Simulation summary

With DFT-HSE06, we obtain for KAlTiGeO6 in C2 a theoretical energy band gap of 5.8 eV.

Calculations on ScTi5N3 in Imma with DFT-r2SCAN yield a theoretical energy band gap of 0.0 eV.

With DFT-r2SCAN, we obtain for Ca3Sc8ThO16 in Pm a theoretical energy band gap of 0.0 eV.

Calculations on Ca3SiO5 in P4/nmm with DFT-HSE06 yield a theoretical energy band gap of 5.4 eV.

With DFT-HSE06, we obtain for CsYSe2 in R-3m a theoretical energy band gap of 2.6 eV.

With DFT-HSE06, we obtain for CsThAgPo3 in Cmcm a theoretical energy band gap of 1.5 eV.

With G0W0 with spin-orbit coupling, we obtain for CdGa2SiAs4 in I-4 a theoretical energy band gap of 0.9 eV.

Calculations on SiB2O5 in P212121 with DFT-HSE06 yield a theoretical energy band gap of 8.8 eV.

Calculations on Si3SbAs3 in C2/m with r2SCAN+D4 yield a theoretical energy band gap of 1.1 eV.

With DFT-HSE06, we obtain for KNaSi2 in I41/acd a theoretical energy band gap of 1.3 eV.

With HSEsol, we obtain for LiAgTe in F-43m a theoretical energy band gap of 1.6 eV.

Experimentally, InGaS3 (P61) has a band gap of 2.73 eV (imaging spectroscopic ellipsometry). With r2SCAN+rVV10, we obtain for InGaS3 in P31c a theoretical energy band gap of 1.4 eV.

With r2SCAN+rVV10, we obtain for (H3O)Hg(HF)F3 in P-3m1 a theoretical energy band gap of 1.2 eV.

With TASK, we obtain for LiCuAl2O4 in P-3m1 a theoretical energy band gap of 3.4 eV.

Calculations on IrVO4 in Cmcm with r2SCAN+U yield a theoretical energy band gap of 0.7 eV.

With DFT-HSE06, we obtain for CsMg4Sb2O6F7 in P312 a theoretical energy band gap of 5.0 eV.

With DFT-HSE06, we obtain for CdHfO3 in R-3 a theoretical energy band gap of 4.6 eV.

With DFT-HSE06, we obtain for Y3Au3Sb4 in I-43d a theoretical energy band gap of 1.0 eV.

Experimentally, Mn3Si (Fm-3m) has a band gap of 0 eV (metallic, no gap). With r2SCANh, we obtain for Mn3Si in I4/mmm a theoretical energy band gap of 0.0 eV.

With GW (G0W0@r2SCAN), we obtain for Al4Ge3O12 in P21212 (start: r²SCAN) a theoretical energy band gap of 6.5 eV.

With DFT-HSE06, we obtain for CsCdP in Cmcm a theoretical energy band gap of 1.2 eV.

Calculations on Ir2Sn2Sb in P63/mmc with DFT-r2SCAN yield a theoretical energy band gap of 0.0 eV.

Calculations on SrCu2SiSe4 in I-42m with DFT-HSE06 yield a theoretical energy band gap of 1.7 eV.

Calculations on SiSF2 in Amm2 with r2SCAN+rVV10 yield a theoretical energy band gap of 4.5 eV.